Simulation summary

1. Bi<sub>3</sub>C<sub>2</sub>TlZr<sub>4</sub> (R-3m, no. 166): DFT-r2SCAN V/N 22.7 Å³/atom
2. C<sub>2</sub>Sc<sub>3</sub> (P2/m, no. 10): DFT-r2SCAN (remark: the magnetic order is undecided) total magnetic moment per atom 0.00 μ_B/atom
3. Pb2ThO4 (P42/mbc): r2SCAN+U crystallographic density D<sub>x</sub> 7.68 g/cm^3, ΔE vs. competing phases 180 meV atom⁻¹
4. Hf<sub>8</sub>Te<sub>7</sub> (I4mm, no. 107): r2SCAN+D4 heat of formation -0.67 eV/atom
5. CrO<sub>3</sub>V (R-3, no. 148): r2SCAN+U calculated minimum direct band gap 1.25 eV
6. Zn2VN3 (Cmc21): DFT-HSE06 calculated energy gap 2.35 eV; vs measured: Zn2VN3 (alloy, P63mc): band gap 2.15 eV (film, optical transmittance edge)
7. orthorhombic CoO<sub>3</sub>Tb: r2SCAN+U elastic shear modulus 110 GPa, elastic modulus (E) 282 GPa
8. LiCoP2O7 (P21): r2SCAN+U total magnetic moment per atom 0.00 μ_B/atom
9. CaHgF4 (P4/mmm): r2SCAN+rVV10 heat of formation -2.97 eV/atom
10. Cd9In14GeS32 (C2/m): DFT-r2SCAN heat of formation -0.77 eV/atom
11. SSeTi (P-3m1, no. 164), (0001) face: r2SCAN+rVV10 E<sub>vac</sub> − E<sub>F</sub> 5.62 eV
12. AsB<sub>3</sub>P<sub>2</sub> (P3m1, no. 156): DFT-HSE06 calculated energy gap 1.53 eV
13. K<sub>2</sub>Na<sub>4</sub>O<sub>6</sub> (Pbca, no. 61): r2SCAN+rVV10 heat of formation -1.22 eV/atom
14. La<sub>5</sub>Nd<sub>3</sub>O<sub>12</sub> (I2<sub>1</sub>2<sub>1</sub>2<sub>1</sub>, no. 24), (111) face: DFT-r2SCAN γ<sub>surf</sub> 0.82 J/m^2
15. K<sub>2</sub>Pt<sub>8</sub>Rb (P6<sub>3</sub>/mmc, no. 194): DFT-r2SCAN V/N 20.3 Å³/atom
16. Ni<sub>2</sub>Pt<sub>3</sub>Ti<sub>4</sub> (Cmmm, no. 65): DFT-r2SCAN (remark: the magnetic order is undecided) total magnetic moment per atom 0.14 μ_B/atom